Computed values

[DFT-r2SCAN] Zn2K3CsSe4 in Cm, #8 (remark: without LO-TO splitting): highest zone-center phonon frequency = 220 cm⁻¹
[DFT-r2SCAN] Mg6IrRh2Cu3 in C2/m, at 3 GPa (remark: without LO-TO splitting): highest zone-center phonon frequency = 351 cm⁻¹
[PET-MAD-S 1.6 (machine-learned potential)] AlBN2 in P-4m2, #115, biaxial ε∥ = -0.75%, (110) plane (remark: without LO-TO splitting): highest zone-center phonon frequency = 970 cm⁻¹
[CHGNet 0.3.0 (machine-learned potential)] MoCs2OCl5 in I4mm, #107 (remark: without LO-TO splitting): highest zone-center phonon frequency = 904 cm⁻¹
[DFT-HSE06] SnGe3C2 in Cm, #8 (remark: without LO-TO splitting): highest zone-center phonon frequency = 1010 cm⁻¹
[DFT-HSE06] Zr4Ti3HfN2 in Fmmm, #69 (remark: without LO-TO splitting): highest zone-center phonon frequency = 535 cm⁻¹
[DFT-r2SCAN] SnTi2Ca2SiO10 in C2, #5 (remark: without LO-TO splitting): highest zone-center phonon frequency = 929 cm⁻¹
[DFT-PBEsol] D019 SnNi3, under uniaxial strain of -1.2% in the [1-100] direction (remark: without LO-TO splitting): highest zone-center phonon frequency = 273 cm⁻¹
[DFT-r2SCAN] θ-Al2O3, uniaxial [010] strain of -1.5%, laterally clamped (remark: without LO-TO splitting): highest zone-center phonon frequency = 853 cm⁻¹ [experimental value: unstrained Al2O3 (corundum, R-3c): highest zone-centre phonon 751 cm⁻¹ (ceramic, Raman backscattering)]
[PET-OMAD-S (machine-learned potential)] Al2PSb in Cm, #8 (remark: without LO-TO splitting): highest zone-center phonon frequency = 415 cm⁻¹
[DFT-r2SCAN] Pb5SrSe6 in C2/m, #12, P = 1.5 GPa (remark: without LO-TO splitting): highest zone-center phonon frequency = 153 cm⁻¹
[DFT-r2SCAN] Si3C in Imm2 (remark: without LO-TO splitting): highest zone-center phonon frequency = 678 cm⁻¹
[LDA+U] SnSrF6 in R-3m, #166 (remark: without LO-TO splitting): highest zone-center phonon frequency = 596 cm⁻¹
[DFT-HSE06] SnMn2S4 in Cmmm, #65, +0.75% [010]/[100] shear strain (remark: without LO-TO splitting): highest zone-center phonon frequency = 311 cm⁻¹
[SevenNet-0 (machine-learned potential)] Eu4SeTe3 in R-3m, #166 (remark: without LO-TO splitting): highest zone-center phonon frequency = 117 cm⁻¹
[SevenNet-l3i5+D3(BJ) (machine-learned potential)] Ga2SeS in R3m, +0.5% uniaxial strain along [1-100] (remark: without LO-TO splitting): highest zone-center phonon frequency = 313 cm⁻¹ [experimental value: unstrained GaSe0.5S0.5 (alloy, layered hexagonal, P63/mmc): highest zone-centre phonon 340 cm⁻¹ (Raman spectroscopy)]
[DFT-r2SCAN] Sn2Pb3SeTe4 in R-3m, #166, biaxial ε∥ = -0.8%, (11-20) plane (remark: without LO-TO splitting): highest zone-center phonon frequency = 138 cm⁻¹
[DFT-r2SCAN] ZnCN2 in I-42d, #122 (remark: without LO-TO splitting): highest zone-center phonon frequency = 2109 cm⁻¹
[DFT-HSE06] Mg3Ca in Pm-3m (remark: without LO-TO splitting): highest zone-center phonon frequency = 221 cm⁻¹
[DFT-r2SCAN] ZnGaInO4 in R3m, #160, under uniaxial strain of -4.5% in the [11-20] direction (remark: without LO-TO splitting): highest zone-center phonon frequency = 650 cm⁻¹
[Tersoff (force field)] 4H-Ge in P63/mmc, #194, under uniaxial strain of -0.8% in the [11-20] direction (remark: without LO-TO splitting): highest zone-center phonon frequency = 335 cm⁻¹ [experimental value: unstrained Ge (diamond type, Fd-3m): highest zone-centre phonon 301 cm⁻¹ (Raman scattering)]
[PET-OMat-S (machine-learned potential)] NiAu5 in P4/mmm, #123, in the Pt5Ni lattice (remark: without LO-TO splitting): highest zone-center phonon frequency = 266 cm⁻¹
[DFT-PBEsol] GaTiAs in P4/nmm, #129 (remark: without LO-TO splitting): highest zone-center phonon frequency = 281 cm⁻¹
[rigid-ion Morse (force field)] Sn2CaO5 in C2/c, #15 (remark: without LO-TO splitting): highest zone-center phonon frequency = 833 cm⁻¹